{"compound": "TiAgPt2", "space_group": "P4/mmm", "method": "DFT (PBEsol)", "formation energy [eV per atom]": -0.49}
{"compound": "rock-salt GeTe", "method": "DFT-LDA", "shear modulus (Hill average) [GPa]": 48.06, "Young's modulus (Hill average) [GPa]": 112.8, "elastic constant C11 [GPa]": 177.1, "elastic constant C12 [GPa]": -2.09, "elastic constant C44 [GPa]": 30.82, "Poisson's ratio (Hill average)": 0.174, "expt.": "GeTe (R3m): shear modulus = 23.4 GPa (ultrasonic pulse-echo time of flight), Young's modulus = 50.9 GPa (resonant ultrasound spectroscopy at room temperature), Poisson's ratio = 0.27 (resonant ultrasound spectroscopy at room temperature)"}
{"compound": "monoclinic AgCu7O4", "space_group": "P2/m", "method": "DFT (PBEsol)", "volume [Å³ per atom]": 13.1}
{"compound": "Al3PAs2", "space_group": "Imm2", "method": "DFT (PBE)", "longitudinal speed of sound in a polycrystal [km/s]": 6.324, "transverse speed of sound in a polycrystal [km/s]": 3.624, "elastic Debye temperature [K]": 424.1}